Calculated properties

| compound | space group | system | functional | remark | theoretical band gap [eV] | experiment |
|---|---|---|---|---|---|---|
| (0 0 1) scheelite-type MoO4Pb surface | - | 12.0 Å film | B3LYP | - | 4.16 | - |
| C2TiW | - | (11-20)-oriented film, about 8 Å thick ({110} on the underlying cubic axes), with Hf for the outermost Ti | DFT-PBEsol | - | 0.00 | - |
| BiFe4Sb3V4 | P-43m, No. 215 | - | DFT-PBEsol | - | 0.27 | - |
| wurtzite AlN | P63mc | (10-10) surface, 8.0 Å film | DFT (LDA) | - | 2.60 | bulk AlN (wurtzite, P63mc): band gap 6.28 eV (300 K) |
| (11-20) BaHfO2 surface | R3m, No. 160 | 3.7 Å film | DFT-PBE | - | 0.00 | - |
| 2H-WTe2 | P63/mmc | sheet, 2 layers | DFT (LDA) | - | 0.95 | WTe2 (6-layer polytype, Pmn21): band gap 0.03 eV (film, doped, 2 layers, 10 K, ARPES) |
| (0 0 1) rutile HfO2 surface | - | 9.6 Å film | HSE06@PBE | - | 5.52 | HfO2 (phase not stated): band gap 5.6 eV (approximate, gate dielectric) |
| Fe3Si | Fm-3m | (110) surface, 7.8 Å film | DFT (LDA) | - | 0.00 | bulk Fe3Si (Fm-3m): band gap 0 eV (metallic, no gap) |
| (1 1 0) CoCuRu2 surface | Pmmm, No. 47 | 4.2 Å film | DFT-PBEsol | doubtful | 0.00 | - |
| rutile SnO2 | P42/mnm | (001) surface, 9.6 Å film | DFT-r2SCAN | - | 1.08 | bulk SnO2 (P42/mnm): band gap 3.5 eV (approximate) |
| PbSnI4 | P2/m | - | HSE06@PBE | - | 2.47 | - |
| (0 0 1) B1 AgCl surface | - | 16.3 Å film | HSE06@PBE | - | 2.47 | bulk AgCl (Fm-3m): band gap 3.2 eV (298 K) |
| Ni | - | (0001) film, about 10 Å thick | DFT-PBEsol | - | 0.00 | - |
| AgCl6Cs2Sb double perovskite | Fm-3m, No. 225 | - | LDA (VWN) | - | 1.07 | - |
| B2CTe | R3m, No. 160 | - | optB86b-vdW | - | 0.00 | - |
| OSn | Pmn2_1, No. 31 | 2D sheet, 1 layer | PBEsol+D3 | - | 2.52 | OSn (P4/nmm): optical gap 4.2 eV (nanostructure, 1 layer, electron energy-loss onset) |